Simulation summary

Cd6 Hg1 S7 (R3m)
functional: DFT (PBEsol)
ΔEf: -0.56 eV per atom

As4 Cd1 Mg1 Si2 (Ama2)
functional: DFT (PBEsol)
ΔEf: -0.09 eV per atom

Li3 Np1 O4 (Fmmm)
functional: DFT (PBEsol)
ΔEf: -2.45 eV per atom

Cu1 In1 Te2 (Pmn21)
functional: PET-OMAD-S (machine-learned potential)
ΔEf: -0.17 eV per atom
expt.: Cu1 In1 Te2 (I-42d): formation enthalpy -107.1 kJ/mol, or -0.2775 eV/atom

Al1 As4 Ga2 In1 (I-4)
functional: DFT-LDA
ΔEf: -0.32 eV per atom

Nb2 Ru6 Ta3 Ti1 (P4mm)
functional: SevenNet-l3i5 (machine-learned potential)
ΔEf: -0.36 eV per atom

Ag1 Ga1 O1 S1 (Pc), P1 order with 50% unlike pairs
functional: DFT (PBEsol)
ΔEf: -0.84 eV per atom

Ag1 Cu4 Ru3 (Cm)
functional: SevenNet-0 (machine-learned potential)
ΔEf: 0.33 eV per atom

Hf10 Pd1 Pt1 (C2/m)
functional: r2SCAN+SOC
ΔEf: -0.23 eV per atom

hexagonal MgB2
functional: SCAN
ΔEf: -0.16 eV per atom
expt.: formation enthalpy -51.5 kJ/mol, or -0.178 eV/atom (calorimetry)

S2 Se4 Ta2 Ti1 (P3m1)
functional: HSE06+D3(BJ)
remark: doubtful: it includes the strain energy of another functional's geometry
ΔEf: -1.05 eV per atom

ordered Zn0.5Mg0.5Se (Pmc21)
functional: PET-OMAD-S (machine-learned potential)
ΔEf: -0.93 eV per atom

LiO2Cl (Cmcm)
functional: SevenNet-0 (machine-learned potential)
remark: doubtful: it relaxed to a cell whose proportions differ from the given one's by over 8%
ΔEf: -0.72 eV per atom

O6 Sn1 Sr2 Zr1 (C2/m)
functional: DFT (PBEsol)
ΔEf: -2.86 eV per atom

Cs2RhCl4IBr (I4mm)
functional: BEEF-vdW
remark: doubtful: it includes the strain energy of another functional's geometry
ΔEf: -1.29 eV per atom

Hf2 In2 O7 (C2/m)
functional: r2SCAN+rVV10
ΔEf: -2.76 eV per atom

F7 K1 Mn2 (Cmmm)
functional: DFT-LDA
remark: doubtful: it includes the strain energy of another functional's geometry
ΔEf: -2.78 eV per atom

Nb1 Sc6 Zr1 (Pmm2)
functional: SOGGA11
remark: doubtful: it includes the strain energy of another functional's geometry
ΔEf: 0.07 eV per atom

HgCoS2 (R-3m)
functional: mBEEF
ΔEf: -0.28 eV per atom

Ag1 Al1 Br3 F1 (P1)
functional: PET-MAD-S 1.6 (machine-learned potential)
ΔEf: -1.57 eV per atom

CrOs3 (Pmmn)
functional: MACE-MPA-0 (machine-learned potential)
ΔEf: -0.02 eV per atom

Bi1 Pd6 Ta1 (P4/mmm)
functional: HSE06 hybrid DFT
ΔEf: -0.50 eV per atom

PbSnSeTe (Amm2)
functional: MACE-MPA-0 (machine-learned potential)
remark: doubtful: it includes the strain energy of another functional's geometry
ΔEf: -0.39 eV per atom

Hg1 La2 O2 Pd1 Sb2 (P-4m2)
functional: DFT (PBEsol)
ΔEf: -1.76 eV per atom

Ca2 Nb2 O7 (C2/m)
functional: HSE06 hybrid DFT
ΔEf: -3.09 eV per atom
expt.: Ca2 Nb2 O7 (P21): formation enthalpy -3346 kJ/mol, or -3.153 eV/atom (298.15 K)

AlGaSnBi2 (P4/nmm)
functional: r2SCAN-L
remark: doubtful: it includes the strain energy of another functional's geometry
ΔEf: 0.23 eV per atom

Li2 Si1 Zn1 (F-43m)
functional: RPA@r2SCAN
ΔEf: -0.27 eV per atom

Ge3 Se2 Sn2 Te3 (C2/m)
functional: r2SCAN meta-GGA
ΔEf: -0.13 eV per atom

Ag5 S4 Sb1 (C2/m)
functional: DFT (PBEsol)
ΔEf: -0.05 eV per atom

α-PbO2-type SnO2
functional: MACE-MPA-0 (machine-learned potential)
ΔEf: -1.81 eV per atom
expt.: SnO2 (rutile, P42/mnm): formation enthalpy -138.8 kcal/mol

As1 U1 (Fm-3m)
functional: MACE-MPA-0 (machine-learned potential)
ΔEf: -0.69 eV per atom
expt.: formation enthalpy -234.3 kJ/mol (298.15 K, National Bureau of Standards selected thermochemical value)

Ca1 Ir2 Sn7 (I4/mmm)
functional: MS-PBEl
remark: doubtful: it includes the strain energy of another functional's geometry
ΔEf: -0.33 eV per atom